PBEsol gives Mn3IrRhSe8 [No. 8] (P = 2 GPa) (remark: not the ground state) an atomic volume of 18.3 A^3/atom. rVV10 predicts that C24H10F24N10Co2 [P-1] has an atomic volume of 11.6 A^3/atom. PBEsol predicts that TbPtC2 [No. 38] (+1% uniaxial deformation along [100]) has an atomic volume of 13.7 A^3/atom. PBEsol predicts that Mg2HgZnS4 [Cm] (+3% biaxial strain in the (010) plane) has an atomic volume of 23.1 A^3/atom. rigid-ion Morse (force field) predicts that Sc2Ge2O7 [No. 12] (P = 9 GPa) has an atomic volume of 12.0 A^3/atom. BEEF-vdW gives Pd2CoSn [No. 216] an atomic volume of 15.9 A^3/atom. EAM (force field) predicts that Pt5Ag3 [No. 38] (biaxially strained by +0.5% in the (001) plane) has an atomic volume of 15.3 A^3/atom. r2SCAN gives La2LiAuIn4 [Amm2] an atomic volume of 25.0 A^3/atom. rev-vdW-DF2 gives InAs7O12 [No. 1] an atomic volume of 14.7 A^3/atom. TM predicts that Sr2ZrPbO6 [No. 51] has an atomic volume of 14.4 A^3/atom. PBEsol predicts that TaAsSe [No. 129] has an atomic volume of 18.0 A^3/atom. r2SCAN predicts that Pt3O4 [No. 223] (-1.5% uniaxial deformation along [001]) has an atomic volume of 12.5 A^3/atom. HSE06 predicts that CoNi3GeSi3 [R3] has an atomic volume of 11.2 A^3/atom. r2SCAN+rVV10 gives NbHfPt2S8 [No. 12] an atomic volume of 19.9 A^3/atom. PBEsol gives In3S4 [Fd-3m] an atomic volume of 23.6 A^3/atom. As measured, it has a volume of 22.02 Å³/atom (diffraction). SevenNet-l3i5 (machine-learned potential) predicts that PdNiSb4 [No. 123] has an atomic volume of 23.3 A^3/atom. r2SCAN+D3(BJ) gives AsCl3 [No. 148] (P = 1.5 GPa) an atomic volume of 25.8 A^3/atom. HSE06 gives Zn6S2Te3Se [No. 1] (P = 4 GPa) an atomic volume of 23.2 A^3/atom. BEEF-vdW gives Ni3Te2 [Cmcm] an atomic volume of 17.0 A^3/atom. In experiments on Ni3Te2 (P21/m), the volume is 17.41 Å³/atom (diffraction). PBEsol gives Ir7Fe2 [No. 162] (remark: not the ground state) an atomic volume of 13.4 A^3/atom. PBEsol gives K3InF6 [I4/m] an atomic volume of 17.8 A^3/atom. As measured, K3InF6 (Fd-3) has a volume of 17.36 Å³/atom (diffraction). r2SCAN predicts that Hf2ZrVN4 [No. 47] has an atomic volume of 11.3 A^3/atom. PBEsol predicts that MgCu2SiS2TeSe [No. 8] (Cm ordered phase, 50% dissimilar pairs) has an atomic volume of 21.3 A^3/atom. PBEsol gives MgHgZnTe3 [No. 44] an atomic volume of 31.8 A^3/atom. PBEsol gives σ-Ta2Al [No. 136] (-0.5% uniaxial deformation along [100]) an atomic volume of 16.7 A^3/atom. r2SCAN+D3(BJ) gives Ne [No. 229] (remark: doubtful: two programs disagree under rVV10) an atomic volume of 17.7 A^3/atom. r2SCAN predicts that Zr2Nb3Cr [No. 166] has an atomic volume of 18.9 A^3/atom. rev-vdW-DF2 gives Ar [No. 166] an atomic volume of 36.6 A^3/atom. PET-OMAD-S (machine-learned potential) gives Mg3Zr2TaZn3Sn3 [No. 2] (P-1 ordered phase, 67% dissimilar pairs) an atomic volume of 18.6 A^3/atom. HSE06 gives LaYNi4Si4 [No. 65] an atomic volume of 15.4 A^3/atom. PBEsol gives BaAu [No. 62] an atomic volume of 31.9 A^3/atom. In the lab, it shows a volume of 32.83 Å³/atom (diffraction). SevenNet-l3i5 (machine-learned potential) predicts that CeIrAl4Ga2 [No. 123] has an atomic volume of 18.8 A^3/atom.